At the DFT-LDA level, α-germanium(II) selenide in Pnma, no. 62 (-1.5% biaxial strain in the (001) plane, other dimensions held) shows a theoretical band gap of 0.68 eV. Experiment gives unstrained GeSe (Pnma) a band gap of 1.2 eV (optical). At the r²SCAN level, FePt2Ni in P4/mmm, no. 123 (+1% biaxial strain in the (001) plane) shows a theoretical band gap of 0.00 eV. At the HSE level, ZrS in P4/nmm (-1.6% biaxial strain in the (110) plane) shows a theoretical band gap of 0.00 eV. As measured, unstrained ZrS (NaCl type, Fm-3m) has a band gap of 0 eV (a metal, no gap). According to r²SCAN, SrLuAuS3 in Cmcm, no. 63 has a theoretical band gap of 2.11 eV.